Computed values

ferroelectric LiNbO₃, uniaxial [11̄00] strain of +1% | PET-MAD-S 1.6 (machine-learned potential) | volume 10.6 Å³ per atom [lab value: unstrained LiNbO3 (R3c): volume 10.62 Å³/atom (293 K, diffraction)]
ReMoSe₄ (space group P3̄m1), at the lattice parameters of SnMoSe₄ | DFT-LDA | density of states within about 0.4 eV of the Fermi level 0.422 states/eV per atom
LuTaO₄ (space group Cmmm) | GGA-PBE | elastic Debye temperature 445.5 K
ordered Ca₃AsCl₁.₅Br₁.₅ (space group Pmmm) | SevenNet-0 (machine-learned potential) | volume 28.9 Å³ per atom
6H-ZnS (space group P6₃mc), under biaxial strain of +1.6% in the (0001) plane | Stillinger-Weber (force field) | volume 20.0 Å³ per atom [lab value: unstrained ZnS (8-layer polytype, P63mc): volume 19.71 Å³/atom (diffraction)]
FePd (space group R3̄m), under biaxial strain of -2% in the (101̄0) plane | DFT-LDA | volume 12.6 Å³ per atom
ZrNbSe₂Te₂, 2D form | DFT-LDA | energy of formation -0.79 eV per atom
MoV3O8 (space group Cm), at 6 GPa | GGA-PBEsol | density of states within about 0.4 eV of the Fermi level 0.401 states/eV per atom